DFT results

DFT-HSE06 predicts that Mg4IrCu (space group P4/mmm) (remark: doubtful: it includes the strain energy of another functional's geometry) has an E_f of -0.2 eV atom⁻¹.

LAK gives a neutral missing Ga atom (V_Ga) (site 3 of 4) in triclinic Ga4AlP2As3 (space group No. 1) (30-atom simulation cell) (remark: doubtful: the moment doesn't fit the electron count, so bands are partly filled on this k-mesh) a net magnetic moment of the simulation cell (spin only) of 1.346 μB and a highest spin magnetic moment among all atomic sites of 0.307 μB.

PET-MAD-S 1.6+D3(BJ) (machine-learned potential) gives monoclinic In8As2PSb5 (space group No. 8) a polycrystalline longitudinal elastic wave velocity vl of 3.735 km/s, a S-wave velocity of the polycrystalline material of 1.960 km/s and an elastic Debye temperature θD of 206.7 K.

DFT-r2SCAN predicts that Ni substituting for Co in Y2RuCo (space group P4/mmm) (1 in 8) (remark: doubtful: two programs disagree under PBEsol) has a highest spin magnetic moment among all atomic sites of 1.440 μB.

N12 predicts that Al replacing Zn (Al_Zn) in hexagonal intermetallic Nb2CuZn3 (space group No. 194) (1/18 substitution) has a density of states within about 0.4 eV of the Fermi energy of 0.865 states/eV per atom.

DFT-r2SCAN gives a tetragonal Si4CGe3(100) slab (space group No. 121) (film 7.9 angstroms in thickness) an electron affinity of 4.9 eV.

r2SCAN+SOC gives Pd replacing Au (Pd_Au) in orthorhombic intermetallic V5Au (space group No. 65) (1/4 substitution) a density of states within about 0.4 eV of the Fermi energy of 0.967 states/eV per atom.

DFT (LDA) predicts that delafossite ScCuO2 (space group No. 166) has a calculated E_gap of 2.3 eV. When it is measured, the optical gap is 3.88 eV (3-layer polytype, powder, UV-vis absorption spectra).

DFT-HSE06 gives a neutral Ir-on-V antisite in VWIr2 (space group P4/mmm) (32-atom cell, from the pure elements) (remark: doubtful: it includes the strain energy of another functional's geometry) an E_form of 0.1 eV.

DFT-PBEsol gives V substituting for Mn in Na2MnTeO6 (space group R3) (1 in 4) a ΔE_sub of -1.9 eV.

BLYP predicts that the (11-20) surface of LaZnSi (space group P63/mmc) (6.3 Å film) has a density of states within about 0.2 eV of the Fermi energy of 0.700 states/eV per atom.

DFT-r2SCAN gives a neutral missing Ta atom (Va_Ta) (site 1 of 4) in trigonal VTa4NbC6 (vanadium tantalum niobium carbide) (space group No. 156) (48-atom simulation cell) an average nearest-neighbor outward relaxation at the defect site of 0.036 Å and a maximum displacement of a host atom from its unrelaxed position of 0.168 Å.

DFT-PBEsol predicts that W replacing Nb (W_Nb) in orthorhombic Cs5Nb2S4Cl9 (space group No. 71) (1/4 substitution) has a net magnetic moment of the simulation cell (spin only) of 1 μB and a highest spin magnetic moment among all atomic sites of 0.112 μB.

r2SCAN+SOC predicts that Hg replacing In (Hg_In) in monoclinic In2S2Se (space group No. 15) (1/12 substitution) (remark: doubtful: it includes the strain energy of another functional's geometry) has a ΔE_sub of 2.4 eV.

DFT-HSE06 predicts that Bi replacing Nb (Bi_Nb) in trigonal niobium diboride (space group No. 164) (1/18 substitution) has a density of states within about 0.4 eV of the Fermi energy of 0.285 states/eV per atom.

mTASK predicts that rhombohedral silicon monophosphide (space group No. 166) has a calculated direct band gap of 3.157 eV. Experiment gives SiP (Cmc21) a band gap of 1.71 eV.

DFT-r2SCAN gives neutral U on the Sb site (U_Sb) in rock-salt uranium monoantimonide (32-atom simulation cell) (remark: doubtful) a density of states within about 0.4 eV of the Fermi energy of 1.198 states/eV per atom, a spin polarisation in the vicinity of the Fermi level of 69.66 %, a net magnetic moment of the simulation cell (spin only) of 35.04 μB and a highest spin magnetic moment among all atomic sites of 2.545 μB.

DFT-r2SCAN gives a tetragonal Ag2SiAs2(110) slab (space group No. 122) (film 7.2 angstroms in thickness) an electron affinity of 4.0 eV.

DFT (LDA) gives a monoclinic intermetallic Nb3Rh7(100) slab (space group No. 12) (film 20.6 angstroms in thickness) a WF of 4.4 eV.

DFT-r2SCAN predicts that Te substituting for P in rock-salt ScP (space group Fm-3m) (1 in 27) has an a-axis length of 5.340 Å, an average of the 6 shortest interatomic distances from the doping site of 2.831 Å and a per-atom volume change ΔV/V0 of 1.265 %.

DFT-PBEsol gives Br replacing O (Br_O) (next to 1 W) in wolframite-type magnesium tungsten oxide (space group No. 13) (1/16 substitution) (remark: doubtful: differences from other cells or methods may come from unequal k-meshes, smearings or other settings) a highest spin magnetic moment among all atomic sites of 0.363 μB.

DFT-PBEsol predicts that Nb replacing In (Nb_In) in rhombohedral indium gallium zinc oxide (space group No. 160) (1/4 substitution) (remark: doubtful: the moment doesn't fit the electron count, so bands are partly filled on this k-mesh) has a net magnetic moment of the simulation cell (spin only) of 1.215 μB and a highest spin magnetic moment among all atomic sites of 0.603 μB.

DFT-r2SCAN gives orthorhombic LiAgCu4Ga2S8 (space group No. 38) (remark: doubtful: it includes the strain energy of another functional's geometry) an excess enthalpy over a mechanical mixture of I-42m AgCu2GaS4 and I-42m LiCu2GaS4 of -3.766 meV/atom.

DFT-HSE06 gives the (11-20) face of trigonal LaCu2InO4 (lanthanum copper indium oxide) (space group No. 164) (film 7.2 angstroms in thickness) an average distance from each atom to its closest neighbor of 1.910 Å, a z_max − z_min of the slab's atomic positions of 5.620 Å and a smallest interatomic separation of 1.802 Å.